ReLi$_2$Cl$_6$ in No. 148 by LDA (remark: doubtful) -> reciprocal of the direction-averaged inverse hole effective mass 2.313 m₀
SnTiMgO$_5$ in No. 36 by PBE -> reciprocal of the direction-averaged inverse hole effective mass 1.391 m₀
ordered Cd$_{0.5}$Mg$_{0.5}$Se$_{0.375}$Te$_{0.625}$ in No. 6 by PW91 -> reciprocal of the direction-averaged inverse hole effective mass 0.340 m₀
Mg3Zn5Te8 in Cm by PBE -> reciprocal of the direction-averaged inverse hole effective mass 0.300 m₀, ΔE$_{mix}$ vs. P63mc MgTe and P63mc ZnTe 13.35 meV per atom
ordered ZrSn$_{0.5}$Ge$_{0.5}$O$_4$ in No. 121 by PBE -> reciprocal of the direction-averaged inverse hole effective mass 2.214 m₀, G$_{Hill}$ 60.65 GPa, Hill-averaged Young's modulus 164.1 GPa, C$_{11}$ 353.1 GPa, C$_{12}$ 150.8 GPa, C$_{13}$ 107.0 GPa
CuIrRb$_3$CsC$_4$ in No. 156 by PBEsol -> reciprocal of the direction-averaged inverse hole effective mass 0.602 m₀, ΔE$_{mix}$ vs. P-3m1 Rb$_4$IrCuC$_4$ and P-3m1 Cs$_4$IrCuC$_4$ 5.007 meV per atom
ordered InSe$_{0.5}$S$_{0.5}$ in No. 160, free-standing 2D crystal, number of layers: 2 by LDA (remark: doubtful) -> reciprocal of the direction-averaged inverse hole effective mass 2.243 m₀
Ga$_2$AlLa$_3$O$_9$ in No. 164 by PBE (remark: doubtful) -> reciprocal of the direction-averaged inverse hole effective mass 0.938 m₀
Sn$_3$SSe$_5$ in No. 8, free-standing 2D crystal, number of layers: 2 by PBE+D3(BJ) -> reciprocal of the direction-averaged inverse hole effective mass 0.386 m₀
ordered In$_{0.75}$Al$_{0.125}$Ga$_{0.125}$P in No. 6 by PBEsol -> reciprocal of the direction-averaged inverse hole effective mass 0.161 m₀, ΔE$_{mix}$ vs. R3m In$_3$AlP$_4$ and R3m In$_3$GaP$_4$ 0.436 meV per atom
Fe2TeS3 in Pm by PBE (remark: doubtful: the gap is so narrow that the bands may be inverted) -> reciprocal of the direction-averaged inverse hole effective mass 0.692 m₀
Li$_2$SbAsO$_6$ in No. 146 by mBJ (remark: doubtful) -> reciprocal of the direction-averaged inverse hole effective mass 3.965 m₀
ordered Mg$_{0.75}$Zn$_{0.25}$Se in No. 166 by PBE+D3(BJ) -> reciprocal of the direction-averaged inverse hole effective mass 0.565 m₀
Mg$_3$SiGe$_2$N$_3$P$_3$ in No. 157 by PBEsol -> reciprocal of the direction-averaged inverse hole effective mass 0.352 m₀, G$_{Hill}$ 41.42 GPa, Hill-averaged Young's modulus 106.8 GPa, highest Γ-point phonon frequency of the simulation cell 895.6 1/cm, Poisson's ratio (Hill) 0.289, polycrystalline P-wave velocity 6.583 km s⁻¹
ordered Al$_{0.125}$In$_{0.625}$Ga$_{0.25}$Te$_{0.375}$Se$_{0.625}$ in No. 6 by PBE+D3(BJ) -> reciprocal of the direction-averaged inverse hole effective mass 0.128 m₀, ΔE$_{mix}$ vs. Pm In$_6$Ga$_2$Te$_3$Se$_5$ and Pm Al$_6$Ga$_2$Te$_3$Se$_5$ 4.166 meV per atom
Ge$_2$Sb$_2$S$_5$ in No. 164 by LDA -> reciprocal of the direction-averaged inverse hole effective mass 0.292 m₀
Ga2Sc3InN6 in Cm by PBEsol -> reciprocal of the direction-averaged inverse hole effective mass 0.627 m₀
ordered W$_{0.75}$Mo$_{0.25}$S$_{1.25}$Te$_{0.75}$ in No. 6 by GLLB-SC -> reciprocal of the direction-averaged inverse hole effective mass 2.514 m₀
SnCaGeO$_5$ in No. 15 by LDA (remark: doubtful) -> reciprocal of the direction-averaged inverse hole effective mass 3.026 m₀
MnP$_2$GeSe$_6$ in No. 5 by rev-vdW-DF2 -> reciprocal of the direction-averaged inverse hole effective mass 0.658 m₀, maximum spin magnetic moment on a single atom 4.163 μB
ordered Si$_{0.75}$Ge$_{0.25}$O$_2$ in No. 5 by PBE -> reciprocal of the direction-averaged inverse hole effective mass 2.414 m₀, ΔE$_{mix}$ vs. P41212 SiO$_2$ and P41212 GeO$_2$ 7.026 meV per atom
3R-MoS2 in R3m by PBE+D3(BJ) -> reciprocal of the direction-averaged inverse hole effective mass 0.686 m₀; vs experimental value: MoS2 (2H, P63/mmc): hole mass 0.8 m_e (in the basal plane, 20 K, ARPES)
Ti$_3$ZrSO$_7$ in No. 8 by PBEsol -> reciprocal of the direction-averaged inverse hole effective mass 2.268 m₀
ordered LiZnSb$_{0.5}$P$_{0.5}$ in No. 115 by PBEsol (remark: doubtful: the gap is so narrow that the bands may be inverted) -> reciprocal of the direction-averaged inverse hole effective mass 0.119 m₀